DFT results

At the r²SCAN level, NaAlSnTe3Se (No. 1) shows a volume of 35.5 Å³ per atom.

At the r²SCAN level, Al2InGaPSb3 (No. 38) shows a volume of 28.3 Å³ per atom.

At the PET-MAD-S 1.6+D3(BJ) (machine-learned potential) level, LaY2F3At6 (No. 8) shows a volume of 30.3 Å³ per atom.

According to PET-OMat-S (machine-learned potential), CaMnSi2O6 (No. 148) has a volume of 13.1 Å³ per atom. As measured, CaMnSi2O6 (C2/c) has a volume of 11.65 Å³/atom (diffraction).

At the GGA-PBEsol level, ordered Sr0.5Ca0.5O (No. 166) (-3% biaxial strain in the (11-20) plane) shows a volume of 14.6 Å³ per atom.

At the mBEEF level, GePb2Si2C4Sn (No. 1) shows a volume of 16.1 Å³ per atom.

At the DFT-LDA level, LaGaTeSe (No. 26) shows a volume of 25.2 Å³ per atom.

According to SCAN+rVV10, Rb2CaCl2Br2 (No. 139) has a volume of 34.4 Å³ per atom.

At the HSEsol+SOC level, TaNb2 (No. 63) shows a volume of 17.5 Å³ per atom.

According to r²SCAN+D3(BJ), RbCaH2F (P4/mmm) has a volume of 17.6 Å³ per atom.

According to DFT-LDA, molybdenum trichloride (MoCl3) (No. 167) (remark: not the ground state; doubtful) has a volume of 19.5 Å³ per atom. In the lab, MoCl3 (C2/c) shows a volume of 22.32 Å³/atom (diffraction).

At the MACE-MPA-0 (machine-learned potential) level, Sc3Cu2Zn (No. 123) (-1% uniaxial strain along [110]) shows a volume of 17.7 Å³ per atom.

At the PET-MAD-S 1.6 (machine-learned potential) level, Li8Po3Te (Pm-3m) shows a volume of 24.6 Å³ per atom.

At the PET-OMat-S (machine-learned potential) level, ScPdAs (No. 216) shows a volume of 19.3 Å³ per atom.

According to SCAN, Zr4N (No. 221) has a volume of 18.9 Å³ per atom.

At the HISS level, MnIrCoGe (No. 216) (at 12 GPa) shows a volume of 12.5 Å³ per atom.

At the MACE-MPA-0+D3(BJ) (machine-learned potential) level, GeBiSe3 (No. 162) shows a volume of 27.1 Å³ per atom.

At the DFT-LDA level, silicon diselenide (SiSe2) (No. 72) (at 4 GPa) shows a volume of 22.4 Å³ per atom. Measurements on SiSe2 (Ibam) at ambient pressure find a volume of 28.25 Å³/atom (diffraction).

At the GGA-PBEsol level, ZrAuGe (No. 187) shows a volume of 17.9 Å³ per atom.

According to AM05, Rb2ZnCl4 (I4/mmm) has a volume of 28.8 Å³ per atom. In the lab, Rb2ZnCl4 (Pnma) shows a volume of 30.66 Å³/atom (diffraction).

At the r²SCAN level, K2NaH3F6 (C2/m) shows a volume of 14.9 Å³ per atom.

According to PET-MAD-S 1.6 (machine-learned potential), Ba2Cd2Au4ZnCu (C222) has a volume of 24.0 Å³ per atom.

According to MACE-MPA-0 (machine-learned potential), Hf2ZrWN4 (No. 156) has a volume of 11.4 Å³ per atom.

At the GGA-PBEsol level, MgY2N (No. 194) shows a volume of 21.5 Å³ per atom.

At the GGA-PBEsol level, zirconium monoarsenide (ZrAs) (No. 194) (started as NiAs type) shows a volume of 20.3 Å³ per atom.

At the HSE level, Sn2InN (R-3m) shows a volume of 20.7 Å³ per atom.

According to SG4, HfTiNbN3 (No. 107) has a volume of 10.5 Å³ per atom.

At the HISS level, MgTi2Ir3 (No. 123) shows a volume of 14.8 Å³ per atom.

According to GGA-PBEsol, RbCaAt3 (No. 194) has a volume of 47.0 Å³ per atom.

According to rev-vdW-DF2, Sn2PtSe6 (No. 162) has a volume of 25.5 Å³ per atom.

According to HSE06+D3, AgNCO (No. 11) (+2% biaxial strain in the (001) plane) has a volume of 16.3 Å³ per atom. As measured, unstrained AgNCO (P21/m) has a volume of 14.89 Å³/atom (diffraction).

According to GGA-PBEsol, Zn4InGaO7 (P63/mmc) (-2.4% biaxial strain in the (0001) plane) has a volume of 11.4 Å³ per atom.